Simulation summary

According to DFT (PBE), ScCuOTe (#25) (remark: without LO-TO splitting) has a top zone-centre optical mode of 396 cm-1. According to DFT (r2SCAN), a free-standing 2D crystal of GeBi₂Te₄ has a lowest zone-center optical phonon frequency (negative if imaginary) of 25.79 cm-1. According to PBE+D3(BJ), In₃GaSe₂S₂ (#156) ((0001)-plane biaxial strain: -3.6%) has a harmonic mean of the directional hole effective masses of 0.439 m_0, an energy relative to the unstrained structure of 22.56 meV/atom and a mean in-plane stress σ_∥ (positive = tensile) of -3.829 GPa. At the DFT (PBEsol) level, the indium aluminum oxide In₃AlO₆ (#146) ((0001)-plane biaxial strain: +1.6%) shows a unit-cell parameter a of 5.422 Å, a lattice parameter c of 13.87 Å, a density ρ of 6.596 g/cm3, an avg. NN distance r_NN of 2.012 Å, a shortest In–neighbor distance in the first coordination shell of 2.125 Å and a maximum distance from In to its first-shell neighbors of 2.288 Å. At the DFT (PBEsol) level, rock-salt cadmium oxide shows a volume per atom of 13 Å³ per atom. As measured, it has a volume of 12.95 Å³/atom (diffraction). At the DFT (PBEsol) level, boron antimonide (#216) shows a density ρ of 6.143 g/cm3, an avg. NN distance r_NN of 2.266 Å, a unit-cell parameter a of 5.234 Å and an avg. NN distance at the Sb site (4 neighbors) of 2.266 Å. At the DFT (r2SCAN) level, Sn₄SSe₂Te (#25) (remark: doubtful: it includes the strain energy of another functional's geometry) shows a formation energy from the elements of -0.3 eV atom⁻¹. At the DFT (PBEsol) level, the Ni-Mn-In compound Ni₂MnIn (#225) shows a unit-cell parameter a of 5.959 Å, a density ρ of 9.013 g/cm3 and an avg. NN distance r_NN of 2.580 Å. In experiments on it, a = 6.069 Å (L21, 298 K).